ZrTiCo2As2 in P-4m2
functional: DFT-r2SCAN
volumetric mass density: 7.324 g/cm^3
average distance from each atom to its closest neighbor: 2.453 Å
a-axis length: 4.025 Å
unit-cell parameter c: 5.694 Å
⟨d$_{NN}$⟩ (As site, 4-fold coordination): 2.465 Å

HfTiNbN3 in P3m1, -2.4% biaxial strain in the (0001) plane, other dimensions held
functional: optB88-vdW
calculated band gap: 0.00 eV

PtNi5 in P2/m
functional: DFT-PBE
average volume per atom: 11.9 Å³ per atom

Si7C4Ge3 in Cm, +3% uniaxial strain along [001], other dimensions held
functional: DFT-PBE
calculated band gap: 0.00 eV

rutile HfO2 in P42/mnm, +1.2% biaxial strain in the (001) plane
functional: DFT-PBE
average volume per atom: 12.9 Å³ per atom
experiment: unstrained HfO2 (P21/c): volume = 11.53 Å³/atom (diffraction)

Sn$_2$RuPdLa in I$\bar{4}$m2, +0.8% uniaxial deformation along [001]
functional: DFT-PBEsol
average volume per atom: 21.9 Å³ per atom

PtNi3Ge2Si2 in Pm, +1% uniaxial strain along [010], other dimensions held
functional: DFT-PBEsol
average distance from each atom to its closest neighbor: 2.334 Å
minimum first-shell distance around Ge: 2.312 Å
longest Ge–neighbour distance in the first coordination sphere: 2.908 Å

SnHfSr$_3$O$_7$ in I4mm
functional: DFT-PBEsol
calculated band gap: 3.05 eV

K3NaCr2O8 in P-3m1, +3% uniaxial strain along [0001], other dimensions held
functional: DFT-PBEsol
elastic strain energy: 2.431 meV/atom
axial stress under uniaxial loading (tensile positive): 1.816 GPa

Pb2CaI6 in P3m1, +1.5% biaxial strain in the (0001) plane, other dimensions held
functional: DFT (LDA)
electron band mass: 0.32 m0

CrB-type NiZr, pressure: 10 GPa
functional: EAM (force field)
remark: doubtful: it relaxed to a cell whose proportions differ from the given one's by over 8%
average volume per atom: 14.8 Å³ per atom
experiment: NiZr (Cmcm) at ambient pressure: volume = 16.65 Å³/atom (diffraction)

Ge$_2$InGaTe$_5$ in P3m1, biaxially strained by -2% in the (0001) plane
functional: rev-vdW-DF2
a-axis length: 4.117 Å
unit-cell parameter c: 16.98 Å
volumetric mass density: 6.448 g/cm^3
average distance from each atom to its closest neighbor: 2.868 Å
minimum first-shell distance around Ge: 2.887 Å
longest Ge–neighbour distance in the first coordination sphere: 3.011 Å

ordered Ge$_{0.125}$Si$_{0.875}$ in Amm2
functional: DFT-PBEsol
remark: doubtful
electron band mass: 0.31 m0

lithium disilicate (Li$_2$Si$_2$O$_5$) in Ccc2
functional: HSE06@PBE
calculated minimum direct band gap: 7.185 eV

ordered Ge$_{0.5}$Si$_{0.5}$C in P3m1
functional: PET-MAD-S 1.6 (machine-learned potential)
remark: without LO-TO splitting
maximum zone-center phonon frequency (no LO-TO splitting): 859 cm⁻¹

ordered Ge$_{1.5}$Si$_{1.5}$N$_4$ in C2, biaxially strained by -0.8% in the (001) plane
functional: DFT-PBEsol
electron band mass: 0.39 m0